{"compound": "LuNiSiN", "space_group": "P4/nmm", "method": "HSE06 hybrid DFT", "D(E) averaged from about 0.2 eV below to about 0.2 eV above E_F [states/eV per atom]": 0.225}
{"compound": "ordered In₀.₂₅Al₀.₇₅Sb", "space_group": "Pmm2", "system": "+1.6% uniaxial strain along [100], other dimensions held", "method": "HSE06 hybrid DFT", "theoretical bandgap [eV]": 1.3}
{"compound": "Ba₂CoZnO₂Se₂", "space_group": "P3m1", "method": "DFT (PBEsol)", "remark": "not the ground state; without LO-TO splitting", "top zone-centre optical mode [cm-1]": 616}
{"compound": "TaW₂Mo", "space_group": "Immm", "method": "TM", "D(E) averaged from about 0.2 eV below to about 0.2 eV above E_F [states/eV per atom]": 0.386, "Fermi-surface average of v_F [10⁵ m/s]": 7.622}
{"compound": "CaC₂N₂SeS", "space_group": "P1̄", "method": "DFT (PBEsol)", "remark": "doubtful: it relaxed to a cell whose proportions differ from the given one's by over 8%", "ΔH_f [eV atom⁻¹]": -0.3}
{"compound": "RbRuO3", "space_group": "R-3m", "method": "DFT (PBEsol)", "volume [Å³/atom]": 15}
{"compound": "ScSb (scandium monoantimonide)", "space_group": "P6₃/mmc", "system": "at 2 GPa", "method": "DFT (PBEsol)", "volume [Å³/atom]": 24, "measured": "ScSb (Fm-3m) at ambient pressure: volume = 24.87 Å³/atom (diffraction)"}
{"compound": "ordered Hf₀.₅Zr₁.₅Pt", "space_group": "P4mm", "method": "HISS", "theoretical bandgap [eV]": 0.0}